At the r2SCAN level, NaLi<sub>2</sub>BiI<sub>6</sub> [R3, #146] (under biaxial strain of +3% in the (0001) plane) shows a cell volume per atom of 37.4 Å3/atom. According to r2SCAN, ordered MgS<sub>0.8</sub>Se<sub>0.2</sub> [C2/m, #12] has a cell volume per atom of 18.2 Å3/atom. According to r2SCAN, CuIn [P6<sub>3</sub>/mmc, #194] (uniaxial strain ε = -3% along [1-100]) has a cell volume per atom of 18.5 Å3/atom. According to PBEsol, Ti<sub>2</sub>Ru<sub>3</sub>AgAl<sub>2</sub> [P4/mmm, #123] has a cell volume per atom of 14.2 Å3/atom. According to PET-MAD-S 1.6 (machine-learned potential), ordered Sc<sub>0.75</sub>Al<sub>0.25</sub>N [C2/m, #12] (under biaxial strain of -0.75% in the (001) plane) has a cell volume per atom of 10.4 Å3/atom. At the r2SCAN+D3(BJ) level, Ga4NAs3 [Pmm2] shows a cell volume per atom of 19.1 Å3/atom. According to r2SCAN-L, CaAs<sub>2</sub>O<sub>6</sub> [P-31m, #162] has a cell volume per atom of 11.6 Å3/atom. At the r2SCAN level, rocksalt ZrN [Fm-3m, #225] (uniaxial strain ε = -1.5% along [111]) shows a cell volume per atom of 12.0 Å3/atom. As measured, unstrained ZrN (Fm-3m) has a volume of 11.99 Å³/atom (diffraction). At the PBEsol level, Zn2SSe [P-4m2] shows a cell volume per atom of 20.8 Å3/atom. According to PET-MAD-S 1.6 (machine-learned potential), RhAsS [Pca2<sub>1</sub>, #29] has a cell volume per atom of 16.3 Å3/atom. According to AM05, B1 SrO (16 GPa) has a cell volume per atom of 14.8 Å3/atom. As measured, SrO (Fm-3m) at ambient pressure has a volume of 17.18 Å³/atom (diffraction). According to HSE06, ordered InAs<sub>0.25</sub>Sb<sub>0.75</sub> [Pmm2, #25] has a cell volume per atom of 33.2 Å3/atom. At the HSE06 level, Ba<sub>2</sub>CuNiO<sub>4</sub> [C2/m, #12] (under biaxial strain of -1% in the (001) plane) shows a cell volume per atom of 15.8 Å3/atom. According to PBEsol, ordered Ta<sub>1.5</sub>Nb<sub>1.5</sub>Ir [R32, #155] has a cell volume per atom of 16.7 Å3/atom. According to r2SCAN, Tl<sub>2</sub>NaInF<sub>6</sub> [I4/m, #87] has a cell volume per atom of 16.2 Å3/atom. At the r2SCAN+D3(BJ) level, ordered Zr<sub>0.5</sub>Ti<sub>0.5</sub>S<sub>2</sub> [P2/m, #10] shows a cell volume per atom of 20.8 Å3/atom. At the N12 level, rhombohedral Br₆K₂LaRb [R3] shows a cell volume per atom of 42.3 Å3/atom. According to optB88-vdW, K<sub>2</sub>PdO<sub>2</sub> [Immm, #71] has a cell volume per atom of 16.3 Å3/atom. At the PBEsol+D3(BJ) level, delafossite AgInO2 [R-3m] (-0.8% biaxial strain in the (11-20) plane) shows a cell volume per atom of 14.5 Å3/atom. Measurements on unstrained AgInO2 (R-3m) find a volume of 14.63 Å³/atom (diffraction). At the HSE06 level, ordered Hg<sub>0.75</sub>Zn<sub>0.25</sub>S<sub>0.25</sub>Te<sub>0.75</sub> [R3m, #160] shows a cell volume per atom of 31.2 Å3/atom. At the LDA level, TiWSeTe3 [P3m1] shows a cell volume per atom of 23.1 Å3/atom. According to r2SCAN, TiNi2Si [Fm-3m] has a cell volume per atom of 11.8 Å3/atom. According to PBEsol0, Ca<sub>4</sub>BiTe<sub>2</sub>Br [I4/mmm, #139] (1 GPa) has a cell volume per atom of 30.5 Å3/atom. At the r2SCAN+D3(BJ) level, Sr<sub>2</sub>TeBr<sub>2</sub> [C2/m, #12] shows a cell volume per atom of 37.0 Å3/atom. According to HSE06+D3(BJ), ordered Hf<sub>0.5</sub>Zr<sub>0.5</sub>S<sub>0.75</sub>Se<sub>1.25</sub> [P3m1, #156] (under biaxial strain of +3% in the (0001) plane) has a cell volume per atom of 23.9 Å3/atom. At the HSE06 level, LaSc<sub>2</sub>Cu [P4mm, #99] shows a cell volume per atom of 24.9 Å3/atom. According to MACE-MPA-0 (machine-learned potential), CuRh2Pt [I4/mmm] has a cell volume per atom of 14.0 Å3/atom. At the HSE06 level, HfO<sub>2</sub> [Pa-3, #205] shows a cell volume per atom of 11.5 Å3/atom. Experiment gives HfO2 (P21/c) a volume of 11.53 Å³/atom (diffraction). At the r2SCAN+D3(BJ) level, ordered Al<sub>0.5</sub>In<sub>0.5</sub>Se<sub>2</sub> [C2/m, #12] shows a cell volume per atom of 24.3 Å3/atom. According to MACE-MPA-0 (machine-learned potential), Sc<sub>2</sub>MoZn [P4/mmm, #123] has a cell volume per atom of 18.7 Å3/atom. According to PBEsol, AgAuIn<sub>2</sub>Se<sub>4</sub> [I-4, #82] has a cell volume per atom of 27.2 Å3/atom. At the MS-PBEl level, Mo<sub>2</sub>TiSi<sub>3</sub> [Amm2, #38] shows a cell volume per atom of 14.3 Å3/atom.